{"compound": "Zn2TiO4", "space_group": "P4322", "system": "Pr on Zn's site, site 4c at 0.25 0.25 0.62, in the growth that favours it most", "method": "r2SCAN with HSE06 band edges", "remark": "further charges may be stable", "formation energy with Fermi level at valence band top (charge +1) [eV]": -1.42, "formation energy with Fermi level at valence band top (charge 0) [eV]": 2.25}
{"compound": "Ir1 La4 Mg1", "space_group": "F-43m, No. 216", "system": "neutral Ir-site vacancy, Ir-rich conditions", "method": "DFT-r2SCAN", "unrelaxed formation energy [eV]": 2.89, "change of net moment [μB]": 0.0}
{"compound": "BaRh2P2", "space_group": "I4/mmm", "system": "(101) surface, ending in P over Rh", "method": "DFT-r2SCAN", "tensile surface stress averaged over directions [N/m]": 0.5}
{"compound": "anti-CdCl2-type Cs2O", "space_group": "R-3m, No. 166", "system": "O-site vacancy", "method": "r2SCAN+rVV10 with HSE06 band edges", "remark": "further charges may be stable", "zero phonon line (hole capture at charge +1) [eV]": 1.20, "relaxation energy (hole capture at charge +1) [eV]": 0.32, "mean phonon energy (hole capture at charge +1) [meV]": 28, "lower bound on the Huang Rhys factor (hole capture at charge +1)": 11.5, "classical barrier to nonradiative capture (hole capture at charge +1) [eV]": 0.62, "emission peak if radiative (hole capture at charge +1) [eV]": 0.89}
{"compound": "Cu1 Nd3 S7 Sn1", "space_group": "P6_3, No. 173", "system": "(11-20) surface, terminated by Nd over a half layer of Nd and 2 S", "method": "DFT-r2SCAN", "remark": "4f levels left out", "calculated gap at face [eV]": 1.38}
{"compound": "monoclinic ZrO2", "space_group": "P21/c", "system": "La on Zr's site next to Nb on Zr's site", "method": "DFT-HSE06", "remark": "the host may rearrange around La_Zr–Nb_Zr(+2)", "transition level above valence band (+2/+1) [eV]": 0.28, "transition level below conduction band (+2/+1) [eV]": 4.93}
{"compound": "Na2 O4 Os1", "space_group": "P-62m, No. 189", "system": "(10-10) surface, terminated by O over O and NaOs, from the bulk band edges", "method": "DFT-HSE06", "ionization potential [eV]": 6.69}
{"compound": "beta-Al2TiO5", "system": "Co replacing Ti", "method": "DFT-HSE06", "transition level above valence band (-1/-2) [eV]": 3.05, "transition level below conduction band (-1/-2) [eV]": 1.70}
{"compound": "Li3 Nb1 O4", "space_group": "P2/c, No. 13", "system": "Li-site vacancy, defect at 2f (0.5, 0.87, 0.25), synthesis conditions under which it forms most readily", "method": "r2SCAN with HSE06 band edges", "remark": "further charges may be stable", "formation energy with Fermi level at valence band top (charge +1) [eV]": 1.37, "formation energy with Fermi level at valence band top (charge 0) [eV]": 2.03, "formation energy with Fermi level at valence band top (charge -1) [eV]": 3.09}
{"compound": "rhombohedral LaAlO3", "system": "interstitial Sb diffusion, singly positive", "method": "DFT-r2SCAN", "remark": "r2SCAN's barrier changed by -0.58 eV from the smaller supercell to the larger, so it may not be converged in the cell's size; The lowest form's or the saddle's largest moves, in the smaller cell and then in HSE06, add up to over 0.8 Å, so HSE06's value is less sure", "migration barrier (in all three dimensions) [eV]": 1.79}
{"compound": "layered perovskite Sr2VO4", "system": "v_Sr migration, ion charge: 2, path: the easiest", "method": "r2SCAN+U on a learned potential's paths", "migration barrier [eV]": 1.75}
{"compound": "Al7 Au3 Ca1", "space_group": "R-3c, No. 167", "system": "(11-23) surface, terminated by Ca over Al", "method": "DFT-r2SCAN", "work function [eV]": 3.69}
{"compound": "rutile SnO2", "system": "interstitial F diffusion, singly negative", "method": "DFT-HSE06", "remark": "this method missed its lab check", "migration barrier (along [0 0 1]) [eV]": 0.07}
{"compound": "monoclinic FeGe", "system": "(100) surface, terminated by Ge over 2 Fe", "method": "DFT-r2SCAN", "work function [eV]": 4.55}
{"compound": "B4 Ba2 O11 Sc2", "space_group": "C2/c, No. 15", "system": "B-site vacancy, Wyckoff site 8f, x = 0.05, y = 0.33, z = 0.91", "method": "r2SCAN with HSE06 band edges", "zero phonon line (electron capture at charge -2) [eV]": 2.77, "relaxation energy (electron capture at charge -2) [eV]": 1.42, "mean phonon energy (electron capture at charge -2) [meV]": 60, "lower bound on the Huang Rhys factor (electron capture at charge -2)": 23.6, "classical barrier to nonradiative capture (electron capture at charge -2) [eV]": 0.32, "emission peak if radiative (electron capture at charge -2) [eV]": 1.35}
{"compound": "zinc-blende GaAs", "space_group": "F-43m, No. 216", "system": "As-site vacancy paired with N replacing As", "method": "DFT-r2SCAN", "remark": "N_As–v_As(-3) can rearrange into a lower defect; N_As–v_As can rearrange into a lower defect; at or just beyond a band edge in HSE06", "transition level above valence band (-1/-3) [eV]": 1.11}
{"compound": "Zr0.5Ti0.5C", "space_group": "Fm-3m, No. 225", "system": "randomly mixed alloy", "method": "DFT-r2SCAN", "volume [Å³/atom]": 11.7}
{"compound": "WS2", "space_group": "P-6m2", "system": "(0001) surface, ending in S over W, from the bulk band edges", "method": "DFT-HSE06", "electron affinity [eV]": 3.78, "measured": "WS2 (R3m): electron affinity = 3.62 eV (film, 1 layer, inverse photoemission with UPS)"}
{"compound": "Ag1 Ba1 F1 Se1", "space_group": "P4/nmm, No. 129", "method": "r2SCAN with HSE06 band edges", "p type limit above valence band [eV]": -0.63, "n type limit below conduction band [eV]": 0.93}
{"compound": "Sr3Se2S", "space_group": "P-3m1", "system": "(10-10) surface, ending in Sr (out of SrSe) over Se (out of SrSe) and SrS", "method": "r2SCAN+rVV10", "surface energy [J/m2]": 1.10}
{"compound": "As4 Ga4 Hg1 Se1", "space_group": "R3m, No. 160", "system": "O replacing As, 3a position with (x, y, z) = (0, 0, 0.05)", "method": "r2SCAN+rVV10 with HSE06 band edges", "transition level above valence band (+1/-1) [eV]": 0.54, "transition level below conduction band (+1/-1) [eV]": 0.44}
{"compound": "Ba1 Ir2 P2", "space_group": "I4/mmm, No. 139", "method": "DFT-r2SCAN", "calculated band gap with spin-orbit coupling [eV]": 0.00}
{"compound": "Bi7 O18 Ta3", "space_group": "P1, No. 1", "method": "DFT-r2SCAN", "nearest neighbours (Ta–O) [Å]": 1.87, "nearest neighbours (Bi–O) [Å]": 2.05}
{"compound": "MnV2O6", "space_group": "C2/c", "system": "(100) surface, ending in O over O, V and O, from the bulk band edges", "method": "r2SCAN+U", "electron affinity [eV]": 6.19}